Simulation summary

PBEsol+D3(BJ) run on monoclinic ZnCd2SeTeS in Cc, #9 finished: formation energy from the elements = -0.5 eV atom⁻¹
r²SCAN-L run on cubic BiBaK in F-43m, #216 finished: average electron effective mass = 0.21 m0
PET-OMat-S (machine-learned potential) run on rhombohedral Al3InN3As in R3m, #160 finished: formation energy from the elements = -0.6 eV atom⁻¹
r2SCAN run on tetragonal TiScP2 in P4/mmm, #123 finished: ρph(300 K) in the ab plane = 42.15 micro-ohm cm, phonon-induced electrical resistivity in the c direction at 300 K = 24.33 micro-ohm cm, EPC constant λ = 0.568, conduction-electron mean free path at 300 K = 4.361 nm
LDA run on tetragonal RuFeMn4Ti6 in I4/mmm, #139 finished: magnetization M = 0.0 Bohr magnetons per atom
r²SCANh run on hexagonal ordered Cd0.5Hg0.5O in P63/mmc, #194 finished: volume per atom = 16 Å³/atom [experiment: Cd0.5Hg0.5O (C2/m): volume = 15.04 Å³/atom (diffraction)]
HSE06 run on monoclinic yttrium sulfide (Y2S3) in C2/m, #12 (remark: without LO-TO splitting) finished: highest-frequency Γ mode without LO–TO splitting = 309 1/cm
vdW-DF3-opt2 run on monoclinic InSb3SeTe5 in Pm, #6 finished: formation energy from the elements = -0.2 eV atom⁻¹
PBEsol run on Ga2PAs in Pmc21 finished: maximum phonon frequency at Γ (simulation cell) = 361.5 1/cm
OFR2 run on tetragonal Al2Ag2La in I4/mmm, #139 finished: volume per atom = 21 Å³/atom
r²SCAN+SOC run on tetragonal AuRhSr2N in P4/mmm, #123 finished: calculated energy band gap = 0.0 eV
r²SCAN+rVV10 run on orthorhombic SnPbIn2KRb in Imm2, #44 (remark: doubtful) finished: D(E) averaged from about 0.4 eV below to about 0.4 eV above EF = 0.218 states/eV per atom
PBEsol run on tetragonal Pt2IrTi in P4/mmm, #123 finished: D(E) averaged from about 0.4 eV below to about 0.4 eV above EF = 0.499 states/eV per atom
PET-OMAD-S (machine-learned potential) run on trigonal Al3GaAsSb3 in P3m1, #156 finished: formation energy from the elements = -0.1 eV atom⁻¹
rev-vdW-DF2 run on L12 Co3Ta, (001) biaxial strain, ε = +1.5% finished: volume per atom = 12 Å³/atom [experiment: unstrained Co3Ta (Pm-3m): volume = 12.36 Å³/atom (diffraction)]
PET-MAD-S 1.6 (machine-learned potential) run on tetragonal CaCu2GeSe4 in I-42m, #121 finished: bulk elastic modulus = 52 GPa
r2SCAN run on monoclinic gallium vanadate (GaVO4) in C2/m, #12 finished: maximum phonon frequency at Γ (simulation cell) = 964.3 1/cm
SevenNet-0 (machine-learned potential) run on orthorhombic TiNbHf2N4 in Pmm2, #25 finished: lowest zone-centre optic mode frequency (negative when imaginary) = -121.5 1/cm
HSE06 run on β′-molybdenum trioxide, (001) biaxial strain, ε = -2% finished: calculated energy band gap = 2.7 eV [experiment: unstrained MoO3 (Pnma): band gap = 2.9 eV]
HISS run on hexagonal ZnLaSi in P63/mmc, #194 finished: D(E) averaged from about 0.2 eV below to about 0.2 eV above EF = 0.529 states/eV per atom, Hill shear modulus = 67.16 GPa, E_Hill = 158.7 GPa, C11 = 190.3 GPa, C12 = 39.56 GPa, C13 = 41.89 GPa
r2SCAN run on rhombohedral AuAg3Se2 in R32, #155, -2% [11-20] uniaxial strain finished: length of lattice vector a = 7.421 Å, lattice parameter c = 8.530 Å, mass per unit volume = 8.458 g/cc, mean nearest-neighbor separation = 2.638 Å, minimum distance from Au to its nearest neighbors = 2.478 Å, distance from Au to its farthest first-shell neighbor = 2.478 Å [experiment: unstrained AuAg3Se2 (fischesserite, I4132): density = 9.1 g/cm³ (X-ray density)]
LDA run on triclinic AlLuBr2Cl4 in P1, #1 (remark: doubtful: it includes the strain energy of another functional's geometry) finished: formation energy from the elements = -2.0 eV atom⁻¹
HSEsol run on orthorhombic AlCuW in Fmmm, #69 finished: volume per atom = 14 Å³/atom
r²SCAN+D4 run on tetragonal GaZn2PN4 in I-4, #82, (001) biaxial strain, ε = +3% finished: volume per atom = 11 Å³/atom